At the PBEsol0 level, cubic GeTe (remark: doubtful: the step to a band edge, which was taken from another method's bands, may not hold here) shows a theoretical minimum vertical band gap of 1.029 eV.

At the PBE level, Ba2ZrSnO6 [P4/mmm] shows a theoretical minimum vertical band gap of 2.364 eV. Measurements on BaZr0.5Sn0.5O3 (alloy, Pm-3m) find a band gap of 4.2 eV (UV-vis diffuse reflectance at room temperature).

According to HSE06@PBE, MgZnO2 [Pmc21] has a theoretical minimum vertical band gap of 3.736 eV. Measurements on MgZnO2 (alloy, P63mc) find a band gap of 4.5 eV (film).

According to HSE06@PBE, Cs2CdPbBr6 [P4/mmm] ((100) plane strained biaxially by +3%, remaining dimensions unchanged) has a theoretical minimum vertical band gap of 2.722 eV.

At the GW (G0W0 from PBEsol) level, Al3BN4 [Pm] shows a theoretical minimum vertical band gap of 5.783 eV.

According to PBE0, YInAlN3 [P3m1] has a theoretical minimum vertical band gap of 3.665 eV.

At the PBE0 level, GeSi5N8 [Pm] ((100) plane strained biaxially by -3.6%, remaining dimensions unchanged) shows a theoretical minimum vertical band gap of 7.054 eV.

At the PBE0@PBE level, WMoS2Se2 [Cm] (-0.5% biaxial strain parallel to (100)) shows a theoretical minimum vertical band gap of 2.341 eV. In experiments on WMoS2Se2 (alloy, P63/mmc), the optical gap is 1.74 eV (nanostructure, UV-Vis absorbance).

According to LDA+U, ZrTi3O8 [C222] has a theoretical minimum vertical band gap of 2.573 eV.

According to PBE, vacancy-ordered double perovskite K2TiCl6 has a theoretical minimum vertical band gap of 2.124 eV.

According to HSE06, 2H-SiC (wurtzite-type initial configuration) has a theoretical minimum vertical band gap of 5.095 eV. As measured, SiC (cubic, F-43m) has a smallest direct gap of 6.0 eV (300 K).

According to PBEsol, GeSiO4 [C2221] (+2% biaxial strain in the (001) plane) has a theoretical minimum vertical band gap of 4.307 eV.

According to LDA, AlB2P3 [Cmcm] has a theoretical minimum vertical band gap of 0.747 eV.

At the HSE06@PBE level, a sheet of SnSe (on the lattice of GeSe) shows a theoretical minimum vertical band gap of 1.648 eV.

At the mBJ level, orthorhombic tridymite (SiO2) [C2221] ((001) plane strained biaxially by +2.4%, remaining dimensions unchanged) shows a theoretical minimum vertical band gap of 8.694 eV. When unstrained SiO2 (P42/mnm) is measured, the optical gap is 8.75 eV (single crystal, 290 K, optical absorption threshold).

At the PBE level, rhombohedral BaTiO3 (uniaxially strained by -1.2% along [1-100]) shows a theoretical minimum vertical band gap of 2.993 eV. In experiments on unstrained BaTiO3 (P4mm), the smallest direct gap is 3.05 eV (298 K, optical absorption).

At the PBE level, ZrO2 [Fm-3m] (lattice parameters set to CeO2 values) shows a theoretical minimum vertical band gap of 2.998 eV. In the lab, unstrained ZrO2 (monoclinic, P21/c) shows a smallest direct gap of 5.3 eV (electron energy loss spectroscopy).

According to GW (G0W0 from LDA), In3P2As [P3m1] has a theoretical minimum vertical band gap of 0.694 eV.

At the RPBE level, FeSb2S4 [Pnma] (under an applied pressure of 3 GPa) (remark: doubtful) shows a theoretical minimum vertical band gap of 0.590 eV.

At the PBE level, Cs4Au6S5 [P31m] (uniaxially strained by +1.5% along [0001]) shows a theoretical minimum vertical band gap of 2.330 eV.

At the GW (G0W0 from PBE) level, Mo2Se3Te [P3m1] shows a theoretical minimum vertical band gap of 1.478 eV. Experiment gives Mo2Se3Te (alloy, P63/mmc) an optical gap of 1.42 eV (1 layer, photoluminescence peak).

At the PBEsol0 level, YInSc2O6 [R32] (under an applied pressure of 16 GPa) shows a theoretical minimum vertical band gap of 4.620 eV.

At the r²SCAN level, Sc3Al2InN6 [C2/m] shows a theoretical minimum vertical band gap of 1.253 eV.

At the PBEsol level, CaTiO3 [P4mm] (lattice parameters set to PbTiO3 values) (remark: doubtful: it relaxed to a cell whose proportions differ from the given one's by over 8%) shows a theoretical minimum vertical band gap of 2.841 eV. Experiment gives unstrained CaTiO3 (orthorhombic perovskite, Pnma) a smallest direct gap of 3.5 eV (Gamma-Gamma, approximate).

At the r²SCAN level, GeSiO3 [Pm-3m] shows a theoretical minimum vertical band gap of 2.828 eV.

At the PBE level, LaAgO2 [R-3m] (under an applied pressure of 10 GPa) shows a theoretical minimum vertical band gap of 2.925 eV.

According to r²SCANh, Pd3Nb2Te8 [Pbam] has a theoretical minimum vertical band gap of 0.786 eV.

According to GW (G0W0 from PBE), Cs5Cl4I [P4/mmm] has a theoretical minimum vertical band gap of 6.321 eV.

At the PBEsol level, CaSrZr2O6 [P4/mmm] shows a theoretical minimum vertical band gap of 3.369 eV.

At the PBEsol level, C3Sn3N8 [P-6] (under an applied pressure of 10 GPa) shows a theoretical minimum vertical band gap of 0.407 eV.

According to r²SCAN, CuCNSe [R3m] (lattice parameters set to CuCNS values) has a theoretical minimum vertical band gap of 2.471 eV.

According to B3PW91, rock-salt KBr has a theoretical minimum vertical band gap of 5.946 eV. Experiment gives it a band gap of 7.5 eV.